Computed values

According to PBEsol, FeCo2NiB4 (Pm, monoclinic) has a lattice constant a of 3.906 Å, a unit-cell edge length b of 3.049 Å, a c of 5.107 Å, a ρ of 7.525 g/cm3, an average nearest-neighbor distance of 1.949 Å and a lattice parameter β (conventional cell) of 90.96 °. As measured, PtSn2 (Fm-3m) has a = 6.43 Å (fluorite type (C1), 298 K). At the PBEsol level, fluorite-type PtSn2 shows a lattice constant a of 6.457 Å, a ρ of 10.67 g/cm3 and an average nearest-neighbor distance of 2.796 Å. According to PBE, MgSiV2O8 (Amm2, orthorhombic) has a lattice constant a of 5.999 Å, a unit-cell edge length b of 5.539 Å, a c of 8.271 Å, a ρ of 3.411 g/cm3 and an average nearest-neighbor distance of 1.724 Å. At the PBEsol level, Hf3VO8 (Pmmm) shows a lattice constant a of 3.504 Å, a unit-cell edge length b of 4.945 Å, a c of 7.000 Å, a ρ of 9.782 g/cm3 and an average nearest-neighbor distance of 2.113 Å. Experiment gives unstrained NaNbS2 (P63/mmc) a = 3.336, c = 14.52 Å. At the PBEsol level, NaNbS2 (P6_3/mmc, hexagonal) (-1.5% biaxial strain parallel to (11-20)) shows a lattice constant a of 3.344 Å, a c of 13.97 Å, a ρ of 4.367 g/cm3, an average nearest-neighbor distance of 2.539 Å, a minimum first-shell distance around Nb of 2.467 Å and a longest Nb bond length in the first coordination shell of 2.483 Å. According to PBEsol, ordered MgGe0.5Si0.5N2 (I-4, tetragonal) has a lattice constant a of 4.653 Å, a c of 8.250 Å, a ρ of 3.818 g/cm3, an average nearest-neighbor distance of 1.855 Å, a minimum first-shell distance around N of 1.758 Å and a longest N bond length in the first coordination shell of 2.096 Å. According to PBEsol, Sr2ZrTiO6 (I4/m) has a lattice constant a of 5.605 Å, a c of 8.071 Å, a ρ of 5.374 g/cm3 and an average nearest-neighbor distance of 2.094 Å. According to PBE, Hf4CN3 (Cmmm) (-1% biaxial strain in the (001) plane) has a lattice constant a of 6.409 Å, a unit-cell edge length b of 9.058 Å, a c of 3.256 Å, a ρ of 13.49 g/cm3, an average nearest-neighbor distance of 2.260 Å and a minimum first-shell distance around C of 2.247 Å. At the PBE level, SnSiO4 (P63) shows a lattice constant a of 5.391 Å, a c of 9.447 Å, a ρ of 2.944 g/cm3 and an average nearest-neighbor distance of 1.681 Å. When PdTe2 (CdI2 type, P-3m1) at ambient pressure is measured, the density is 8.29 g/cm³ (polycrystal). When PdTe2 (hexagonal, P-3m1) at ambient pressure is measured, a = 4.04, c = 5.11 Å. According to PBEsol, PdTe2 (P-3m1) (at 1.5 GPa) has a lattice constant a of 4.015 Å, a c of 5.029 Å, a ρ of 8.553 g/cm3, an average nearest-neighbor distance of 2.688 Å, a minimum first-shell distance around Pd of 2.688 Å and a longest Pd bond length in the first coordination shell of 2.688 Å. When PbS (Fm-3m) is measured, the density is 7.5 g/cm³ (300 K). At the rev-vdW-DF2 level, PbS (Cmcm) shows a lattice constant a of 4.137 Å, a unit-cell edge length b of 11.73 Å, a c of 4.289 Å, a ρ of 7.637 g/cm3 and an average nearest-neighbor distance of 2.712 Å. According to rev-vdW-DF2, ordered W0.5Mo0.5Se1.5Te0.5 (P3m1, trigonal) (-0.75% [11-20] uniaxial strain) has a lattice constant a of 3.358 Å, a c of 13.31 Å, a ρ of 8.267 g/cm3, an average nearest-neighbor distance of 2.575 Å, a minimum first-shell distance around Te of 2.717 Å and a longest Te bond length in the first coordination shell of 2.722 Å. According to PBE, Sr2HfRuO6 (I4/m, tetragonal) has a lattice constant a of 5.685 Å, a c of 8.131 Å, a ρ of 6.960 g/cm3, an average nearest-neighbor distance of 2.138 Å, a minimum first-shell distance around O of 2.000 Å and a longest O bond length in the first coordination shell of 2.066 Å. According to PBE, CuGaW2O8 (P2, monoclinic) (+1% biaxial strain parallel to (010)) has a lattice constant a of 4.715 Å, a unit-cell edge length b of 5.672 Å, a c of 5.042 Å, a ρ of 7.747 g/cm3, an average nearest-neighbor distance of 1.908 Å and a minimum first-shell distance around Ga of 1.999 Å. As measured, TbNiGe (Pnma) has a = 6.922 Å (293 K, X-ray diffraction, on the paper's own axes). According to PBE, TbNiGe (Pnma, orthorhombic) has a lattice constant a of 6.966 Å, a unit-cell edge length b of 4.249 Å and a c of 7.264 Å. At the PBEsol level, ordered W0.25Mo0.75 (Pmma, orthorhombic) shows a lattice constant a of 3.135 Å, a unit-cell edge length b of 4.435 Å, a c of 8.872 Å, a ρ of 12.70 g/cm3, an average nearest-neighbor distance of 2.713 Å and a minimum first-shell distance around W of 2.715 Å. According to r2SCAN, ordered Sc0.5In0.5N (C2/m, monoclinic) (+3% biaxial strain parallel to (001)) has a lattice constant a of 17.32 Å, a unit-cell edge length b of 3.344 Å, a c of 5.545 Å, a ρ of 6.218 g/cm3, an average nearest-neighbor distance of 2.249 Å and a minimum first-shell distance around In of 2.248 Å. At the PBEsol level, NaAs (P2_12_12_1, orthorhombic) (at a pressure of 3 GPa) shows a lattice constant a of 5.751 Å, a ρ of 3.746 g/cm3, an average nearest-neighbor distance of 2.634 Å, a minimum first-shell distance around Na of 2.828 Å, a longest Na bond length in the first coordination shell of 3.145 Å and a volume strain εV of -9.088 %. At the PBE level, Ga4N3F3 (C2, monoclinic) shows a lattice constant a of 9.830 Å, a unit-cell edge length b of 4.884 Å, a c of 5.449 Å, a ρ of 5.582 g/cm3, an average nearest-neighbor distance of 1.969 Å and a lattice parameter β (conventional cell) of 120.7 °. According to PBE, Ga5AlAs6 (C222, orthorhombic) has a lattice constant a of 5.763 Å, a unit-cell edge length b of 17.29 Å, a c of 5.763 Å, a ρ of 4.773 g/cm3, an average nearest-neighbor distance of 2.491 Å and a minimum first-shell distance around Al of 2.484 Å. According to PBE, HfTiSn2O8 (P3m1) has a lattice constant a of 6.230 Å, a c of 10.20 Å, a ρ of 2.866 g/cm3, an average nearest-neighbor distance of 1.883 Å, a minimum first-shell distance around Hf of 1.924 Å and a longest Hf bond length in the first coordination shell of 1.942 Å. Experimentally, GdCu5 (P6/mmm) has a = 5.01, c = 4.12 Å (diffraction). According to PBEsol, GdCu5 (P6/mmm, hexagonal) has a lattice constant a of 4.988 Å, a c of 4.023 Å, a ρ of 9.100 g/cm3, an average nearest-neighbor distance of 2.541 Å, a minimum first-shell distance around Cu of 2.474 Å and a longest Cu bond length in the first coordination shell of 2.494 Å. At the rev-vdW-DF2 level, ordered GeS0.5Se0.25Te0.25 (Pm, monoclinic) (+1% biaxial strain parallel to (001)) shows a lattice constant a of 4.495 Å, a unit-cell edge length b of 3.905 Å, a c of 10.90 Å, a ρ of 4.874 g/cm3, an average nearest-neighbor distance of 2.509 Å and a minimum first-shell distance around Ge of 2.411 Å. At the PBE level, CdCo5O6 (P3m1, trigonal) (at a pressure of 8 GPa) shows a lattice constant a of 3.185 Å, a c of 16.04 Å, a ρ of 5.926 g/cm3 and an average nearest-neighbor distance of 1.944 Å.